| crystal | symmetry | method | result | measured |
|---|---|---|---|---|
| orthorhombic TiPd martensite | - | revPBE+D3 | a 4.502 Å; cell length b 2.733 Å; lattice parameter c 4.789 Å | a = 4.56 Å (powder, X-ray diffraction, on the paper's own axes) |
| rhombohedral SbI3 | R-3 | r2SCANh | a 7.618 Å; lattice parameter c 21.565 Å | a = 7.48 Å (BiI3 type) |